{"compound": "L10 PtCo", "method": "GGA-PBEsol", "volume [Å³/atom]": 12.9, "observed": "volume = 13.34 Å³/atom (diffraction)"}
{"compound": "VMoCu2Al2", "space_group": "P4mm", "method": "r²SCAN", "volume [Å³/atom]": 13.7}